Computed values

PBE gives CrMoN₂ (space group P3m1) a mean density of states in a window of roughly ±0.4 eV centred on E_F of 0.532 states/eV per atom. LDA predicts that rock-salt rubidium chloride (space group Fm3̄m) (remark: without LO-TO splitting) has a highest Γ-point phonon frequency of 138 cm-1. Experimentally, RbCl (Fm-3m) has a highest zone-centre phonon of 118 cm⁻¹ (film, far-infrared transmission). r2SCAN predicts that Li2MgSb (space group P4/mmm) (on the lattice of Li2MgBi) (remark: without LO-TO splitting) has a highest Γ-point phonon frequency of 331 cm-1. PBEsol predicts that Cu₂CdSnO₄ (space group P3̄m1) (at 8 GPa) has an atomic volume of 13.5 Å3/atom. HSE06@PBE predicts that Pb₂ZnF₆ (space group I4/mmm) (at 2.5 GPa) has a calculated energy band gap of 5.99 eV. r²SCAN+D3(BJ) predicts that Bi₄S₃Te₃ (space group C2/m) (at 3 GPa) has an a of 19.95 Å, a b lattice parameter of 4.131 Å, a cell parameter along the c axis of 7.040 Å, a ρ of 7.552 g/cm3, a mean nearest-neighbour (NN) spacing of 2.829 Å and an average distance from the Bi site to its first coordination shell of 2.904 Å. PBEsol gives Cr₂MnSb₃ (space group P3̄m1) ((0001)-plane biaxial strain: -1%) a net spin moment of 1.32 Bohr magnetons per atom. GFN1-xTB (tight binding) gives NbWS₃Se (space group C2/m) ((100)-plane biaxial strain: +1.5%) (remark: doubtful: the cells may differ in a second way, such as a distortion that only some of them made, so their differences needn't come from the stated change) an atomic volume of 17.4 Å3/atom. PBE+D3 predicts that anatase-type SnO2 (space group I41/amd) (+1.2% biaxial strain in the (001) plane) has a m_e* of 0.23 mₑ. When unstrained SnO2 (P42/mnm) is measured, the electron mass is 0.3 m_e (density-of-states). PBE gives K₂NaNb₃O₉ (space group P3m1) an a of 5.696 Å, a cell parameter along the c axis of 7.018 Å, a ρ of 4.413 g/cm3 and a mean nearest-neighbour (NN) spacing of 2.055 Å. r2SCAN gives epsilon-cobalt monosilicide an a of 4.384 Å, a ρ of 6.861 g/cm3 and a mean nearest-neighbour (NN) spacing of 2.294 Å. Measurements on it find a = 4.447 Å (FeSi type (B20), X-ray diffraction) and a density of 6.6 g/cm³ (cubic). GFN1-xTB (tight binding) predicts that Nb₂Mo₂SSe₇ (space group P3m1) ((0001)-plane biaxial strain: +1%) has an atomic volume of 18.8 Å3/atom. r2SCAN predicts that Cu₂MnGeO₄ (space group Pc) has a maximum spin magnetic moment on a single atom of 4.460 μB. MACE-MPA-0 (machine-learned potential) gives K₃IBr₂ (space group P3̄m1) a Hill shear modulus of 6.27 GPa, a VRH-averaged elastic modulus E of 16.06 GPa, an elastic stiffness c11 of 19.75 GPa, an elastic stiffness c12 of 7.15 GPa, an elastic stiffness c13 of 9.32 GPa and an elastic stiffness c33 of 18.92 GPa. PBEsol predicts that tetragonal LaOF (space group P4/nmm) has an energy per atom referenced to the R3̄m structure of -2.14 meV per atom. PBE0 predicts that Si₄Ge₃Sn (space group Cm) (uniaxial strain ∥ [010]: +2.4%) has a calculated energy band gap of 1.43 eV. MACE-MPA-0 (machine-learned potential) gives CuAu-ordered Ga2PAs (space group P-4m2) (remark: without LO-TO splitting) a highest Γ-point phonon frequency of 328 cm-1. PBE gives B27-titanium monoboride ((100)-plane biaxial strain: +2%) a mean density of states in a window of roughly ±0.2 eV centred on E_F of 0.544 states/eV per atom, an energy relative to the unstrained structure of 12.08 meV per atom and a ⟨σ_∥⟩ (tension positive) of 8.768 GPa. revTPSS predicts that Pd₄GeSi (space group Pmmn) has a calculated energy band gap of 0.00 eV. r2SCAN gives Sr₂TiSnO₆ (space group Fm3̄m) a calculated energy band gap of 3.49 eV. Stillinger-Weber (force field) gives Cd5Se4Te (space group Imm2) an incompressibility of 51 GPa. MACE-MPA-0+D3(BJ) (machine-learned potential) predicts that AgBiTa2O7 (space group P4/mmm) has a lowest Γ-point phonon frequency excluding acoustic modes (imaginary reported as negative) of -169.7 cm-1. MACE-MPA-0 (machine-learned potential) predicts that Zn₂HgSeTe₂ (space group I4̄m2) has an E_f of -0.42 eV/atom. PW91 predicts that HfZrO₄ (HZO) (space group Pmmn) has an atomic volume of 11.4 Å3/atom. LDA gives HgZnSTe (space group R3m) (at 8 GPa) (remark: without LO-TO splitting) a highest Γ-point phonon frequency of 375 cm-1. PBEsol+D3(BJ) predicts that BaAlSiH (space group P3m1) ((101̄0)-plane biaxial strain: +3%) has an energy relative to the unstrained structure of 11.84 meV per atom and a ⟨σ_∥⟩ (tension positive) of 3.058 GPa. SevenNet-0 (machine-learned potential) gives Rb₄Pd₃Ni₃S₈ (space group C2) a Hill shear modulus of 6.41 GPa, a VRH-averaged elastic modulus E of 17.44 GPa, a ν_VRH of 0.361, a longitudinal wave speed c_L in a polycrystal of 2.694 km/s, a S-wave velocity of the polycrystalline material of 1.256 km/s and an elastic-constant Debye temperature T_D of 144.3 K. HSE06@PBE gives Rb₂MgZnF₆ (space group P4/mmm) ((001)-plane biaxial strain: +1.5%) a calculated lowest direct band-gap energy E_dir of 8.124 eV. PBEsol predicts that TaNbO5 (space group Pmc21) (-4.5% uniaxial strain along [100]) has an a of 3.615 Å, a b lattice parameter of 7.373 Å, a cell parameter along the c axis of 6.287 Å, a ρ of 7.014 g/cm3, a mean nearest-neighbour (NN) spacing of 1.908 Å and a shortest center-to-vertex distance in the O coordination polyhedron of 1.885 Å. GFN1-xTB (tight binding) predicts that Ge2Si2C (space group R3m) (-2% biaxial strain in the (0001) plane) has an atomic volume of 17.9 Å3/atom. PBE0 predicts that rock-salt calcium sulfide has a calculated energy band gap of 4.16 eV. In the lab, it shows a band gap of 4.43 eV. LDA predicts that H₄NF (space group P6₃mc) ((0001)-plane biaxial strain: -0.5%) (remark: without LO-TO splitting) has a highest Γ-point phonon frequency of 3062 cm-1. Measurements on unstrained H4NF (P63mc) find a highest zone-centre phonon of 2876 cm⁻¹ (powder, Raman spectroscopy).